First-principles data

At the PET-OMAD-S (machine-learned potential) level, Cu7Ag (space group Fm-3m) shows a volume of 12 Å³ per atom.

According to r2SCAN, AuCuSO (space group R3m) has a volume of 18 Å³ per atom.

At the r2SCAN level, diamond (C) shows a theoretical lowest direct bandgap of 5.843 eV. Experimentally, it has a smallest direct gap of 7.3 eV (ultraviolet reflectance with Kramers-Kronig analysis).

At the PBEsol level, Pd4Ir4Si3Ge (space group I4mm) shows a min. optical phonon freq. at Γ (imag. as negative) of -47.01 cm-1.

At the MACE-MPA-0 (machine-learned potential) level, La6SbBi5 (space group C2/m) shows a volume of 37 Å³ per atom.

According to HSE06, scrutinyite (PbO2) (external pressure of 4 GPa) has a theoretical energy gap of 0.4 eV. When PbO2 (β, P42/mnm) at ambient pressure is measured, the optical gap is 1.7 eV.

According to r2SCAN, InAl5P2As4 (space group P3m1) (at 2 GPa) has an electron effective mass of 0.34 m0.

At the PET-MAD-S 1.6 (machine-learned potential) level, PbLiSeF (space group P4/nmm) shows an incompressibility of 48 GPa.

At the vdW-DF level, delafossite LaCuO2 (space group R-3m) (+3% biaxial strain in the (11-20) plane, other dimensions held) (remark: doubtful) shows a hole effective mass (harmonic mean over directions) of 2.352 m0.

At the MS1 level, Hf3Ta3Si4 (space group Amm2) (lattice parameters set to Ti3Ta3Si4 values) shows a density of states within about 0.2 eV of the Fermi energy of 0.281 states/eV per atom.

At the sX-LDA level, CuAgIn2S3Te (space group Cm) shows a theoretical energy gap of 0.7 eV.

At the PET-OMAD-S (machine-learned potential) level, KGa6 (space group Pm-3m) shows a min. optical phonon freq. at Γ (imag. as negative) of 44.50 cm-1.

According to vdW-DF3-opt2, NbNiSi3 (space group Cmmm) has a density of states within about 0.2 eV of the Fermi energy of 0.520 states/eV per atom.

According to r2SCAN, Ce2PdRh5B2 (space group I4/mmm) (remark: doubtful: it includes the strain energy of another functional's geometry) has a ΔHf of -0.7 eV/atom.

According to AM05, PbCo2F6 (space group P-31m) has a total magnetic moment per atom of 0.7 μB per atom.

According to PET-OMat-S (machine-learned potential), PdP2 (space group Pa-3) has a modulus of rigidity (Hill average) of 78.88 GPa, a VRH Young's modulus of 199.2 GPa, a c11 of 289.9 GPa, a c12 of 64.48 GPa, a c44 of 61.91 GPa and a Voigt-Reuss-Hill Poisson ratio ν_VRH of 0.262.

According to SCAN+rVV10, Na2SnBr4 (space group Cmmm) has a volume of 30 Å³ per atom.

At the PBEsol level, Hg2Mg2S3Te (space group Cm) shows a median optical transition energy of 3.685 eV.

According to PET-OMat-S (machine-learned potential), RbLiWO4 (space group P63) (remark: doubtful: the cell is unstable against strain in DFT) has a c11 of 32.15 GPa, a c12 of 11.24 GPa, a c13 of 10.21 GPa, a c33 of 47.84 GPa and a c44 of -16.70 GPa.

At the AM05 level, LiLa2RuO6 (space group P21/c) shows a highest spin moment of any atom of 1.810 μB. In experiments on it, the ordered moment is 2.2 μB (for Ru, give or take 0.2, by neutron diffraction).

According to GFN1-xTB (tight binding), RhPt8 (space group I4/mmm) (-0.75% uniaxial strain along [001]) has a volume of 17 Å³ per atom.

According to PBEsol, In5GaTe8 (space group I-4) has a volume of 32 Å³ per atom.

According to r2SCAN, ZrTi4Co (space group P4/mmm) has a volume of 17 Å³ per atom.

According to MACE-MPA-0+D3(BJ) (machine-learned potential), Mg2PbO4 (space group C2/m) has a volume of 12 Å³ per atom.